Computed values

PBEsol predicts that rhombohedral Zn5Mg2Se2Te5 [No. 160] has a volume of 27.6 Å³ per atom.
r2SCAN gives orthorhombic Al2Se3 [No. 33] (at 3 GPa) a volume of 20.8 Å³ per atom. Experimentally, Al2Se3 (Cc) at ambient pressure has a volume of 24.63 Å³/atom (diffraction).
optB86b-vdW predicts that cubic Xe [No. 229] (at 2 GPa) has a volume of 46.5 Å³ per atom.
SevenNet-l3i5 (machine-learned potential) predicts that hexagonal BaSi4O9 [No. 188] has a volume of 12.7 Å³ per atom.
SevenNet-l3i5 (machine-learned potential) gives tetragonal FeMnYGe2 [No. 119] (+1.5% biaxial strain in the (001) plane) a volume of 16.8 Å³ per atom.
EAM (force field) predicts that L21 AlCo2Zr has a volume of 14.9 Å³ per atom.
PBEsol gives hexagonal MnHf6AsP [No. 174] (spins alternating (10-10) planes) a volume of 17.8 Å³ per atom.
TM predicts that trigonal Al5CuIrMo [No. 156] has a volume of 15.0 Å³ per atom.
SevenNet-l3i5 (machine-learned potential) predicts that trigonal Cd6S2SeTe3 [No. 156] (+2% uniaxial strain along [0001]) has a volume of 32.0 Å³ per atom.
rigid-ion Morse (force field) predicts that GeSiO4 [I41md] (-1.5% biaxial strain in the (001) plane) has a volume of 8.7 Å³ per atom.
SevenNet-l3i5 (machine-learned potential) predicts that Heusler InNi2U (+2.4% biaxial strain in the (001) plane) has a volume of 17.3 Å³ per atom.
MACE-MPA-0 (machine-learned potential) predicts that tetragonal CoIrMo2 [No. 123] has a volume of 14.0 Å³ per atom.